Simulation summary

1. BaCuAs (001) (P213), 6.6 Å thick layer: AM05 electron affinity 1.57 eV
2. Sr3BeN2O (P4/mmm): r²SCAN+rVV10 hole mass (harmonic mean over directions) 0.732 m_e
3. ZnCu3Sn3SiP8 (C2): PET-MAD-S 1.6 (machine-learned potential) bulk modulus 76 GPa
4. Cs2Cd2OSe2 (P-1): HSE06 hybrid DFT lattice constant a 13.48 Å, lattice constant b 4.391 Å, lattice constant c 8.347 Å, density 5.229 g/cm³, mean distance to the nearest neighbour 2.581 Å, mean distance from Cs to its 2 nearest neighbours 3.134 Å
5. TaRu2Fe (Fm-3m): OFR2 density of states within about 0.2 eV of the Fermi level 0.477 states/eV per atom, mean Fermi velocity 3.755 10⁵ m/s, spin polarisation near the Fermi level -30.85 %, largest spin moment on one atom 3.230 μB
6. Y2Rh5P2 (P4/mmm), neutral interstitial hydrogen, 36-atom simulation cell: r2SCAN meta-GGA largest shift of a host atom 0.106 Å
7. YSc3Pt4Ag4 (Cm): HSE12+SOC (remark: doubtful: it includes the strain energy of another functional's geometry) energy of mixing from YPtAg and ScPtAg in the Cmcm structure 11.11 meV/atom
8. LaAu2GaSi (100) (P4/nmm), 4.3 Å thick layer: PET-MAD-S 1.6 (machine-learned potential) surface energy 1.16 J/m²
9. tetragonal rutile vanadium dioxide, ruthenium on the vanadium site, 25% Ru substitution: r2SCAN meta-GGA (remark: doubtful) density of states within about 0.4 eV of the Fermi level 0.440 states/eV per atom, spin polarisation near the Fermi level 92.22 %, net spin moment of the cell 1 μB, largest spin moment on one atom 0.972 μB
10. CdHgSTe (Pm), neutral mercury-on-cadmium antisite defect (next to 2 S and 2 Te), 24-atom cell, μi = μi(pure element): r2SCAN meta-GGA defect formation energy 0.94 eV
11. Zn6S3Se2Te (Cm), neutral tellurium self-interstitial, 36-atom simulation cell: DFT-LDA calculated widest gap near the Fermi level 0.936 eV, calculated gap between filled and empty levels 0.936 eV
12. SrMnF6 (R-3m): HISS largest spin moment on one atom 2.671 μB
13. scandium monotelluride (ScTe) (P4/nmm), neutral tellurium vacancy, 32-atom host supercell, Sc-rich regime: r2SCAN meta-GGA defect formation energy 0.90 eV
14. Rh3Cu2Ag2 (Cmcm): r2SCAN meta-GGA calculated band gap 0.00 eV
15. Fe3Ru5Co2Ni4 (Amm2): PET-OMat-S (machine-learned potential) elastic Debye temperature 471.6 K
16. HFeO2 (P1): optB88-vdW largest spin moment on one atom 3.637 μB [experiment: HFeO2 (Pnma): ordered moment = 4.45 μB (powder, for Fe, neutron diffraction)]
17. Ta2VO6 (P42/mnm), manganese on the vanadium site, 1 out of 4: r²SCAN+rVV10 (remark: not the ground state) net spin moment of the cell 14 μB, largest spin moment on one atom 4.285 μB
18. ScIr2Ga4 (0001) (R-3m), 6.9 Å thick layer: vdW-DF-cx calculated band gap 0.00 eV
19. SrAlNbO5 (C2/c): r2SCAN meta-GGA calculated widest gap near the Fermi level 3.699 eV, calculated gap between filled and empty levels 3.699 eV
20. kagome-staircase nickel orthovanadate, zinc on the vanadium site, 1 out of 4: r2SCAN meta-GGA lattice constant a 5.766 Å, lattice constant b 11.33 Å, lattice constant c 8.224 Å, mean distance from the doped site to its 4 nearest neighbours 1.956 Å, change in volume per atom -1.938 %
21. LaTaGe (P4/nmm): DFT (PBEsol) density of states within about 0.4 eV of the Fermi level 0.730 states/eV per atom
22. ScCuHfSe4 (Imma), cobalt on the copper site, 1 out of 4: r2SCAN meta-GGA lattice constant a 7.678 Å, lattice constant b 7.734 Å, lattice constant c 10.90 Å, mean distance from the doped site to its 4 nearest neighbours 2.422 Å, change in volume per atom 0.071 %
23. MgNiSi3 (I4mm), neutral silicon-on-magnesium antisite defect, 25-atom simulation cell: PBEsol+DMFT largest lasting moment of a d shell in the paramagnet 0.035 μB, largest instantaneous moment of a d shell 0.951 μB
24. ZrIr2 (I41/amd): r2SCAN meta-GGA lattice constant a 3.954 Å, lattice constant c 24.86 Å, density 16.26 g/cm³, mean distance to the nearest neighbour 2.758 Å, shortest distance between two atoms 2.737 Å